CHGNet 0.3.0 (machine-learned potential) predicts that cubic Sr$_2$MnVO$_6$ (Fm$\bar{3}$m) has an atomic volume of 11.9 Å³/atom.
rigid-ion Morse (force field) gives tetragonal ordered Ba$_{0.5}$Sr$_{0.5}$TiO$_3$ (P4/mmm) (ε_[001] = -3%, uniaxial) an atomic volume of 12.3 Å³/atom.
CHGNet 0.3.0 (machine-learned potential) predicts that orthorhombic Hf$_3$SiO$_8$ (Cmmm) has an atomic volume of 10.2 Å³/atom.
PET-OMat-S (machine-learned potential) gives FeSi-type ruthenium monosilicide (P2$_1$3) an atomic volume of 13.3 Å³/atom.
PBE predicts that diamond cubic Si (Fd-3m) has an atomic volume of 20.7 Å³/atom. Experiment gives it a volume of 20.02 Å³/atom (298 K, diffraction).
PBE predicts that hexagonal PdCo$_5$ (P$\bar{6}$m2) has an atomic volume of 11.7 Å³/atom.
PBE gives PbCd4Se5 (Imm2) (+1.5% biaxial strain in the (010) plane) an atomic volume of 32.2 Å³/atom.
PBEsol predicts that tetragonal HfSn$_3$O$_8$ (P$\bar{4}$m2) has an atomic volume of 11.3 Å³/atom.
PET-OMat-S (machine-learned potential) predicts that monoclinic PdRuNi$_2$Ge$_2$Si$_2$ (Pm) (P = 20 GPa) has an atomic volume of 12.6 Å³/atom.
PET-OMAD-S+D3(BJ) (machine-learned potential) gives WMoS4 (P-6m2) (+3% biaxial strain in the (0001) plane) an atomic volume of 17.2 Å³/atom.
PBEsol gives monoclinic CaVCl$_5$ (C2/c) an atomic volume of 24.8 Å³/atom.
AM05 gives orthorhombic Pb$_2$SnSSe$_2$ (Immm) an atomic volume of 27.7 Å³/atom.
rigid-ion Morse (force field) predicts that hexagonal ordered Ge$_{0.5}$Si$_{0.5}$O$_2$ (P6$_3$) ((0001) in-plane biaxial strain of -1%) has an atomic volume of 18.6 Å³/atom.
MACE-MPA-0 (machine-learned potential) gives cubic perovskite KBiO3 (Pm-3m) (at 2 GPa) an atomic volume of 15.6 Å³/atom.
PET-OMat-S (machine-learned potential) predicts that trigonal In$_2$O$_3$ (indium sesquioxide) (P$\bar{3}$m1) has an atomic volume of 13.0 Å³/atom. Measurements on In2O3 (R-3c) find a volume of 12.61 Å³/atom (diffraction).
PET-OMat-S (machine-learned potential) predicts that monoclinic CSi$_7$ (Pm) has an atomic volume of 17.5 Å³/atom.